Crystal  Space group  System  experimental value  Functional  Remark  Result
wurtzite GaAs(10-10)  -  3.5 Å slab  GaAs (F-43m): surface energy = 0.87 J/m² ((110) face, fracture energy, fracture experiments)  rSCAN  doubtful: it includes the strain energy of another functional's geometry  surface energy 0.5 J/m2
hexagonal ordered W0.5Mo0.5S2  P-6m2  neutral molybdenum vacancy (V_Mo), 24-atom simulation cell, with respect to the elemental phases  -  vdW-DF2  doubtful: it includes the strain energy of another functional's geometry  formation energy 5.3 eV
rocksalt ZnO  Fm-3m  neutral zinc vacancy (V_Zn), 54 atoms per supercell  -  HSE06+D3(BJ)-ATM  doubtful  net spin moment of the cell 2 μB
rhombohedral ordered Cs0.5Rb0.5H(11-20)  R-3m  8.8 Å slab  -  GGA-PBE  -  electron affinity 0.9 eV
CuPt-type In0.5Ga0.5As(11-20)  -  6.2 Å slab  -  GGA-PBEsol  -  electron affinity 4.7 eV
rock-salt PbS  Fm-3m  -  formation enthalpy = -99 kJ/mol (298 K)  GGA-PBEsol  doubtful: it includes the strain energy of another functional's geometry  formation energy -0.6 eV/atom
orthorhombic AuBeSb  Cmc21  neutral beryllium on the gold site (Be_Au), 24 atoms per supercell  -  revPBE  -  density of states within about 0.4 eV of the Fermi level 0.195 states/eV per atom
cerussite (PbCO3)  -  -  volume = 13.54 Å³/atom (diffraction)  MACE-MPA-0 (machine-learned potential)  -  volume 14 Å³/atom
BaCl2  -  (001) film, about 9 Å thick, with I for the outermost Cl  -  optB88-vdW  -  calculated band gap 4.3 eV
trigonal Ga6PAs5  P3m1  -  -  PBE0@PBE  -  calculated widest gap near the Fermi level 2.066 eV; calculated gap between filled and empty levels 2.066 eV
trigonal ScVS2Se2  P3m1  -  -  HSE  -  largest spin moment on one atom 1.110 μB
orthorhombic CsCNS(100)  Pnma  4.0 Å slab  -  GGA-PBEsol  -  calculated band gap 4.4 eV
MoSeTe  -  isolated sheet  -  HSE  doubtful  electron affinity 4.0 eV
Ga3P2As  P3m1  neutral As-on-P antisite (site 2 of 2), 24-atom cell, from the pure elements  -  GGA-PBE  -  formation energy 0.2 eV
monoclinic TiGeSi(001)  P2/c  4.3 Å slab  -  GGA-PBEsol  -  mean distance to the nearest neighbour 2.510 Å; distance between the film's outermost nuclei 2.582 Å; shortest distance between two atoms 2.422 Å
Al2NP  P3m1  Hg substituting for Al (3-fold site), under -0.5% of biaxial strain in the (0001) plane (on the ordered crystal's own axes), 1 in 18  -  PBE+D3  -  calculated gap between filled and empty levels 0.000 eV